DFT results

DFT (r2SCAN) gives wolframite-type indium orthovanadate (No. 13) (+1.6% biaxial strain in the (001) plane) a lattice constant a of 4.821 Å, a lattice constant b of 5.726 Å, a lattice constant c of 4.885 Å, a density of 5.662 g/cm³, a mean distance to the nearest neighbour of 1.843 Å and a shortest distance from O to its first shell of neighbours of 1.750 Å. In the lab, unstrained InVO4 (phase not stated) shows a density of 4.61 g/cm³ (crystalline phase). HSE06+D3 gives C2H4S2 (Pna21) a lattice constant a of 12.64 Å, a lattice constant b of 4.151 Å, a lattice constant c of 8.875 Å, a density of 1.315 g/cm³, a mean distance to the nearest neighbour of 1.274 Å and a shortest distance from C to its first shell of neighbours of 1.089 Å. DFT (r2SCAN) predicts that Nb₄Rh₅V (No. 123) (+0.75% biaxial strain in the (001) plane) has a lattice constant a of 2.852 Å, a lattice constant c of 18.84 Å, a density of 10.15 g/cm³, a mean distance to the nearest neighbour of 2.728 Å, a shortest distance from V to its first shell of neighbours of 2.595 Å and a longest distance from V to its first shell of neighbours of 2.852 Å. DFT (r2SCAN) predicts that FeHfInRh (No. 216) has a lattice constant a of 6.314 Å, a density of 11.93 g/cm³ and a mean distance to the nearest neighbour of 2.734 Å. DFT (PBEsol) predicts that GdGa2 (P6/mmm) (+2% uniaxial strain along [1-100]) has a lattice constant a of 4.248 Å, a lattice constant c of 4.037 Å, a density of 7.901 g/cm³, a mean distance to the nearest neighbour of 2.672 Å, a shortest distance from Ga to its first shell of neighbours of 2.432 Å and a longest distance from Ga to its first shell of neighbours of 2.452 Å. When unstrained GdGa2 (AlB2 type, P6/mmm) is measured, a = 4.223, c = 4.137 Å. DFT (r2SCAN) gives NbSn₂ (No. 70) a lattice constant a of 5.689 Å, a lattice constant b of 9.889 Å, a lattice constant c of 19.21 Å, a density of 8.122 g/cm³, a mean distance to the nearest neighbour of 2.893 Å and a shortest distance from Sn to its first shell of neighbours of 2.871 Å. Experiment gives it a = 5.648, b = 9.86, c = 19.127 Å (diffraction, on the paper's own axes) and a density of 8.08 g/cm³. r2SCAN+D3(BJ) predicts that C5H10N2O6 (P21) (at 2 GPa) has a lattice constant a of 6.179 Å, a lattice constant b of 6.644 Å, a lattice constant c of 8.871 Å, a density of 1.774 g/cm³, a mean distance to the nearest neighbour of 1.088 Å and a shortest distance from O to its first shell of neighbours of 0.993 Å. Measurements on C5H10N2O6 (P21) find a = 6.641, b = 6.916, c = 9.05 Å (80 K, X-ray diffraction, on the paper's own axes). DFT (r2SCAN) predicts that TeZr₂ (No. 63) has a lattice constant a of 3.736 Å, a lattice constant b of 14.59 Å, a lattice constant c of 4.928 Å, a density of 7.667 g/cm³, a mean distance to the nearest neighbour of 3.023 Å and a shortest distance from Zr to its first shell of neighbours of 2.997 Å. DFT (PBEsol) gives Co₄FeGa₃ (No. 166) (-1% biaxial strain in the (0001) plane) a lattice constant a of 3.953 Å, a lattice constant c of 19.81 Å, a density of 9.306 g/cm³, a mean distance to the nearest neighbour of 2.421 Å, a shortest distance from Fe to its first shell of neighbours of 2.421 Å and a longest distance from Fe to its first shell of neighbours of 2.468 Å. HSE06+D3 predicts that Br₆C₆ (No. 14) (-0.75% biaxial strain in the (100) plane) has a lattice constant a of 8.655 Å, a lattice constant b of 4.135 Å, a lattice constant c of 17.16 Å, a density of 3.336 g/cm³, a mean distance to the nearest neighbour of 1.634 Å and a shortest distance from C to its first shell of neighbours of 1.397 Å. DFT (r2SCAN) gives Y4AuAsSe2 (P2/m) (-0.8% uniaxial strain along [010]) a lattice constant a of 7.149 Å, a lattice constant b of 4.024 Å, a lattice constant c of 7.233 Å, a density of 6.609 g/cm³, a mean distance to the nearest neighbour of 2.894 Å and a shortest distance from Au to its first shell of neighbours of 2.893 Å. DFT (PBEsol) gives CoRuSi (No. 129) (-1.5% biaxial strain in the (001) plane) a lattice constant a of 3.456 Å, a lattice constant c of 5.880 Å, a density of 8.895 g/cm³, a mean distance to the nearest neighbour of 2.314 Å, a shortest distance from Co to its first shell of neighbours of 2.293 Å and a longest distance from Co to its first shell of neighbours of 2.655 Å. DFT (r2SCAN) predicts that CHf₂N (No. 12) (at 1.5 GPa) has a lattice constant a of 10.71 Å, a lattice constant b of 3.230 Å, a lattice constant c of 5.591 Å, a density of 13.36 g/cm³, a mean distance to the nearest neighbour of 2.267 Å and a shortest distance from C to its first shell of neighbours of 2.260 Å. DFT (r2SCAN) predicts that Zr6SiSb2 (P-62m) has a lattice constant a of 7.563 Å, a lattice constant c of 3.949 Å, a density of 6.951 g/cm³ and a mean distance to the nearest neighbour of 2.844 Å. DFT (PBEsol) predicts that CaCo3CuB (P6/mmm) (+1.5% biaxial strain in the (0001) plane) has a lattice constant a of 5.067 Å, a lattice constant c of 6.712 Å, a density of 6.480 g/cm³, a mean distance to the nearest neighbour of 2.227 Å, a shortest distance from Ca to its first shell of neighbours of 2.876 Å and a longest distance from Ca to its first shell of neighbours of 3.356 Å. DFT (r2SCAN) gives CN₂O₃Ti₁₂ (No. 35) (at 2.5 GPa) a lattice constant a of 6.969 Å, a lattice constant b of 6.978 Å, a lattice constant c of 9.040 Å, a density of 5.004 g/cm³, a mean distance to the nearest neighbour of 2.053 Å and a shortest distance from Ti to its first shell of neighbours of 2.029 Å. DFT (r2SCAN) gives lanthanum monosilicate (No. 15) (+1.5% biaxial strain in the (001) plane) a lattice constant a of 11.61 Å, a lattice constant b of 12.03 Å, a lattice constant c of 11.53 Å, a density of 4.835 g/cm³, a mean distance to the nearest neighbour of 1.918 Å and a shortest distance from Si to its first shell of neighbours of 1.630 Å. r2SCAN+D3(BJ) predicts that InGaS3 (Cmc21) (+1% uniaxial strain along [001]) has a lattice constant a of 3.754 Å, a lattice constant b of 19.16 Å, a lattice constant c of 6.215 Å, a density of 4.171 g/cm³, a mean distance to the nearest neighbour of 2.331 Å and a shortest distance from In to its first shell of neighbours of 2.546 Å. When InGaS3 (Cmc21) is measured, a = 3.811, b = 19.06, c = 6.194 Å (on the paper's own axes). rVV10 gives C₈H₂₄N₆NiO₄ (No. 2) a lattice constant a of 6.393 Å, a lattice constant b of 6.853 Å, a lattice constant c of 8.890 Å, a density of 1.580 g/cm³ and a mean distance to the nearest neighbour of 1.130 Å. Experimentally, it has a = 6.952, b = 8.909, c = 6.531 Å (296.2 K, on the paper's own axes). DFT (r2SCAN) predicts that NiCo3B2 (Fmm2) has a lattice constant a of 4.219 Å, a lattice constant b of 6.969 Å, a lattice constant c of 7.034 Å, a density of 8.257 g/cm³ and a mean distance to the nearest neighbour of 2.115 Å. r2SCAN+D3(BJ) predicts that Mo₃NbSe₆Te₂ (No. 156) (+0.8% biaxial strain in the (0001) plane) has a lattice constant a of 3.425 Å, a lattice constant c of 26.30 Å, a density of 6.895 g/cm³, a mean distance to the nearest neighbour of 2.585 Å, a shortest distance from Mo to its first shell of neighbours of 2.540 Å and a longest distance from Mo to its first shell of neighbours of 2.711 Å. hybrid DFT (HSE06) gives TlI-type stannous sulfide (+1% biaxial strain in the (001) plane) a lattice constant a of 4.122 Å, a lattice constant b of 11.86 Å, a lattice constant c of 4.064 Å, a density of 5.040 g/cm³, a mean distance to the nearest neighbour of 2.559 Å and a shortest distance from Sn to its first shell of neighbours of 2.559 Å. Experimentally, unstrained SnS (orthorhombic, Pnma) has a density of 5.2 g/cm³. DFT (r2SCAN) gives AsIn₆N₂P₃ (No. 8) a lattice constant a of 6.870 Å, a lattice constant b of 11.95 Å, a lattice constant c of 6.887 Å, a density of 5.494 g/cm³, a mean distance to the nearest neighbour of 2.337 Å and a β of the conventional cell of 109.0 °. DFT (r2SCAN) predicts that In6AlSb7 (R3m) has a lattice constant a of 4.600 Å, a lattice constant c of 78.80 Å, a density of 5.410 g/cm³ and a mean distance to the nearest neighbour of 2.800 Å. rev-vdW-DF2 gives NSbSe (No. 14) (+2% biaxial strain in the (001) plane) a lattice constant a of 8.875 Å, a lattice constant b of 4.806 Å, a lattice constant c of 9.080 Å, a density of 3.729 g/cm³, a mean distance to the nearest neighbour of 2.095 Å and a shortest distance from N to its first shell of neighbours of 1.113 Å. r2SCAN+rVV10 predicts that Ge₄S₇Sb₂ (No. 166) (-1% uniaxial strain along [1-100]) has a lattice constant a of 3.807 Å, a lattice constant c of 65.44 Å, a density of 4.572 g/cm³, a mean distance to the nearest neighbour of 2.654 Å, a shortest distance from Ge to its first shell of neighbours of 2.655 Å and a longest distance from Ge to its first shell of neighbours of 2.715 Å. hybrid DFT (HSE06) predicts that BaO₅PbZr (No. 15) (-0.5% biaxial strain in the (100) plane) has a lattice constant a of 7.386 Å, a lattice constant b of 9.951 Å, a lattice constant c of 7.834 Å, a density of 6.449 g/cm³, a mean distance to the nearest neighbour of 2.116 Å and a shortest distance from Pb to its first shell of neighbours of 2.042 Å. DFT (r2SCAN) gives Al₂IrNi₂PtTi₂ (No. 115) a lattice constant a of 4.275 Å, a lattice constant c of 5.997 Å, a density of 9.912 g/cm³ and a mean distance to the nearest neighbour of 2.604 Å. DFT (r2SCAN) predicts that Sr2SiS4 (Ama2) has a lattice constant a of 9.779 Å, a lattice constant b of 10.21 Å, a lattice constant c of 7.121 Å, a density of 3.098 g/cm³ and a mean distance to the nearest neighbour of 2.346 Å. Experiment gives Sr2SiS4 (monoclinic, P21/m) a density of 3.23 g/cm³ (X-ray density). DFT (r2SCAN) predicts that MgO₃Zn₂ (No. 156) has a lattice constant a of 3.250 Å, a lattice constant c of 15.49 Å, a density of 4.758 g/cm³ and a mean distance to the nearest neighbour of 1.970 Å. rVV10 predicts that bismuth diselenide (No. 2) has a lattice constant a of 4.252 Å, a lattice constant b of 5.926 Å, a lattice constant c of 7.901 Å, a density of 6.612 g/cm³, a mean distance to the nearest neighbour of 2.676 Å and a shortest distance from Bi to its first shell of neighbours of 2.785 Å. r2SCAN+rVV10 predicts that MoSe₂Te₂Ti (No. 156) has a lattice constant a of 3.518 Å, a lattice constant c of 13.47 Å, a density of 6.405 g/cm³, a mean distance to the nearest neighbour of 2.618 Å, a shortest distance from Se to its first shell of neighbours of 2.532 Å and a longest distance from Se to its first shell of neighbours of 2.567 Å.